1. CuZnGa2 in Cmcm, no. 63, ε_biax = -1% in the (010) plane: PBEsol volume 14.9 Å³ per atom
2. RhNiAgIn3 in Amm2, no. 38, ε_biax = +1% in the (001) plane: r2SCAN volume 17.3 Å³ per atom
3. Ba2Sr2SnS5 in P1, no. 1, P1-ordered, unlike-pair fraction 56%: r2SCAN (remark: doubtful: it includes the strain energy of another functional's geometry) energy relative to the Cm order -15.46 meV/atom
4. UAsSb in P4/nmm: PET-OMat-S (machine-learned potential) volume 24.0 Å³ per atom [measured: volume = 24.32 Å³/atom (diffraction)]
5. RbNa2P in R3m, no. 160: HSE06 volume 32.6 Å³ per atom
6. Hf5Sb4 in I4/m: r2SCAN density of states within about 0.2 eV of the Fermi level 0.835 states/eV per atom
7. SnMg3O4 in R-3m, no. 166: r2SCAN density 4.935 g/cm³, mean distance to the nearest neighbour 2.163 Å, lattice constant a 3.058 Å, lattice constant c 31.86 Å, mean distance from the Sn site to its 6 nearest neighbours 2.502 Å
8. K2PdF3Cl in Amm2, no. 38: LDA formation energy -2.13 eV per atom
9. NbSTe in Cm: LDA density of states within about 0.4 eV of the Fermi level 0.715 states/eV per atom
10. Mn2PtPdNi2 in P4/mmm: v2-sregTM density of states within about 0.2 eV of the Fermi level 0.691 states/eV per atom, spin polarisation near the Fermi level -43.17 %, largest spin moment on one atom 3.728 μB
11. Zr2Ta2NbCo in C2/m, no. 12: r2SCAN lattice constant a 8.931 Å, lattice constant b 5.579 Å, lattice constant c 5.272 Å, density 10.35 g/cm³, mean distance to the nearest neighbour 2.774 Å, β of the conventional cell 121.7 °
12. GaAl6BN8 in P3m1: r2SCAN formation energy -1.33 eV per atom
13. Ti3SSe5 in Cm: r²SCAN+D3(BJ) volume 21.4 Å³ per atom
14. AgCuCl6 in R-3: LDA (remark: doubtful: it relaxed to a cell whose proportions differ from the given one's by over 8%) formation energy -0.41 eV per atom
15. Ni2PtAl3 in P3m1: r2SCAN bulk modulus 158 GPa
16. CaAg2S2 in P-3m1, no. 164, under 10 GPa pressure: PBEsol volume 17.8 Å³ per atom
17. Se in C2221, -1% uniaxial strain along [010]: r²SCAN+D3(BJ) (remark: doubtful: it relaxed to a cell whose proportions differ from the given one's by over 8%) mean electron effective mass 0.63 electron masses
18. Hf2Zr4FeSn2 in Amm2, no. 38: MACE-MPA-0 (machine-learned potential) (remark: doubtful: it relaxed to a cell whose proportions differ from the given one's by over 8%) bulk modulus 106 GPa
19. RbAlS2 in Ama2, no. 40: HSE06 calculated band gap 4.22 eV
20. AgInGa5 in P4/mmm, no. 123, ε_biax = +1.2% in the (110) plane: r2SCAN density of states within about 0.2 eV of the Fermi level 0.352 states/eV per atom, mean in-plane stress, positive in tension -0.309 GPa
21. ordered Mg0.6Zn0.4S0.2Te0.8 in R3m, no. 160: HISS volume 29.4 Å³ per atom
22. VSeTe in P-3m1, no. 164: rev-vdW-DF2 density of states within about 0.4 eV of the Fermi level 0.656 states/eV per atom, spin polarisation near the Fermi level -18.16 %, largest spin moment on one atom 0.839 μB
23. SrAuAs in P-6m2, +1.6% biaxial strain in the (0001) plane: r2SCAN lattice constant a 4.552 Å, lattice constant c 12.75 Å, density 7.826 g/cm³, mean distance to the nearest neighbour 2.871 Å, shortest distance from Sr to its first shell of neighbours 3.350 Å, longest distance from Sr to its first shell of neighbours 3.419 Å
24. In3Ba2SrAsSb2 in Amm2, no. 38: SCAN (remark: doubtful: it includes the strain energy of another functional's geometry) formation energy -0.76 eV per atom